First-principles data

According to PET-OMat-S (machine-learned potential), HfTiO₄ (hafnium titanate) [P2/c, #13] (+0.8% biaxial strain parallel to (001)) has a mean atomic volume of 11.4 Å³ per atom.
According to PBEsol, BaS₂ (barium disulfide) [C2/c, #15] has a mean atomic volume of 28.2 Å³ per atom. In the lab, it shows a volume of 29.04 Å³/atom (diffraction).
According to PET-OMat-S (machine-learned potential), Pt₃CoGeSi₃ [Pm, #6] (-1% biaxial strain parallel to (001)) has a mean atomic volume of 14.6 Å³ per atom.
According to r2SCAN, Sb₂S₂Te [I4/mmm, #139] has a mean atomic volume of 25.7 Å³ per atom.
At the rigid-ion Morse (force field) level, theta-alumina ([001] axis strained uniaxially by -2.4%) shows a mean atomic volume of 8.9 Å³ per atom. Experiment gives unstrained Al2O3 (C2/m) a volume of 9.37 Å³/atom (diffraction).
According to PBE, ErNiGa4 [Cmcm] has a mean atomic volume of 17.1 Å³ per atom.
At the SevenNet-l3i5 (machine-learned potential) level, Al₃As₂Sb [C222, #21] shows a mean atomic volume of 26.1 Å³ per atom.
According to r2SCAN, CdZnSe₂ [P3m1, #156] has a mean atomic volume of 25.6 Å³ per atom.
At the PBEsol level, Pt4AuCuSn2 [Amm2] shows a mean atomic volume of 16.1 Å³ per atom.
According to PBEsol, HfTa₃ [Cmmm, #65] ([001] axis strained uniaxially by +1.5%) has a mean atomic volume of 18.6 Å³ per atom.
At the PET-OMat-S (machine-learned potential) level, Rb₂InAlSe₄ [I-42m, #121] shows a mean atomic volume of 31.0 Å³ per atom.
At the PET-OMat-S (machine-learned potential) level, VPtTe₄ [P2/m, #10] (at 4 GPa) shows a mean atomic volume of 24.5 Å³ per atom.
According to PET-MAD-S 1.6+D3(BJ) (machine-learned potential), BaSr₃F₈ [R-3m, #166] (-0.5% biaxial strain parallel to (0001)) has a mean atomic volume of 16.8 Å³ per atom.
According to PET-MAD-S 1.6 (machine-learned potential), wurtzite aluminum arsenide has a mean atomic volume of 23.0 Å³ per atom. Experimentally, AlAs (F-43m) has a volume of 22.67 Å³/atom (diffraction).
At the PBEsol level, HfTiNbN3 [Imm2] shows a mean atomic volume of 10.4 Å³ per atom.
At the PBE level, MgZn3S2Se2 [Pm] shows a mean atomic volume of 22.6 Å³ per atom.